Computed values

orthorhombic Ca₄Mn₃O₁₀ in Pbca, #61; r²SCAN+U; cell volume per atom 10.8 A^3/atom
cubic Cs₃TlF₄ in Pm3̄m, #221; HSE06; cell volume per atom 26.7 A^3/atom
orthorhombic Ba₂SrF₆ in Immm, #71; HSE06; cell volume per atom 18.7 A^3/atom
tetragonal LiScMg₂Sn₂ in P4̄m2, #115; r²SCAN; cell volume per atom 25.5 A^3/atom
monoclinic KBa₄Nb₃S₁₂ in P2₁, #4; r²SCAN+rVV10; cell volume per atom 31.5 A^3/atom
trigonal LiMgPt₃Zn in P3m1, #156; r²SCAN; cell volume per atom 14.0 A^3/atom
Mo6Be2C7 in R3m; r²SCAN; cell volume per atom 9.6 A^3/atom
trigonal LaAlSi₂ in P3̄m1, #164; r²SCAN; cell volume per atom 21.7 A^3/atom [expt.: volume 21.80 Å³/atom (diffraction)]
cubic YPo in Fm3̄m, #225; r²SCAN; cell volume per atom 31.8 A^3/atom [expt.: volume 30.53 Å³/atom (diffraction)]
cubic PbCl₂ in Fm3̄m, #225; r²SCAN; cell volume per atom 28.6 A^3/atom [expt.: PbCl2 (Pnma): volume 25.91 Å³/atom (diffraction)]
monoclinic RbK₂(TeO₃)F in Cm, #8; r²SCAN; cell volume per atom 20.5 A^3/atom
rhombohedral ZnBeSi₂O₆ in R3̄, #148; r²SCAN+rVV10; cell volume per atom 12.5 A^3/atom
rhombohedral Ba₄SbTe₂F₇ in R3m, #160; HSE06+D3; cell volume per atom 22.9 A^3/atom
trigonal CaBr₂ in P3̄m1, #164; r²SCAN+rVV10; cell volume per atom 32.2 A^3/atom [expt.: CaBr2 (Pnnm): volume 32.74 Å³/atom (diffraction)]
RbNa2Nb3O9 in P3c1; r²SCAN; cell volume per atom 12.7 A^3/atom
CaBeSiO4 in I-4; r²SCAN+rVV10; cell volume per atom 11.3 A^3/atom
tetragonal Zr₅Te₄ in I4/m, #87; r²SCAN+rVV10; cell volume per atom 25.1 A^3/atom [expt.: volume 24.74 Å³/atom (293 K, diffraction)]
hexagonal Nb₂BS in P6₃/mmc, #194; r²SCAN+rVV10; cell volume per atom 14.1 A^3/atom
orthorhombic NaCl₃ in Pnma, #62; r²SCAN+rVV10; cell volume per atom 25.9 A^3/atom
AcBO3 in P63mc; r²SCAN; cell volume per atom 13.4 A^3/atom
rhombohedral PaIO₆ in R3̄, #148; r²SCAN; cell volume per atom 15.2 A^3/atom
trigonal LaBiI₂F in P3̄m1, #164; r²SCAN; cell volume per atom 34.4 A^3/atom
tetragonal CaCu₂Si₂ in I4/mmm, #139; r²SCAN; cell volume per atom 16.1 A^3/atom [expt.: volume 16.32 Å³/atom (diffraction)]
monoclinic KNa₃MgCr₃O₁₂ in C2/c, #15, nonmagnetic calculation; r²SCAN; cell volume per atom 13.7 A^3/atom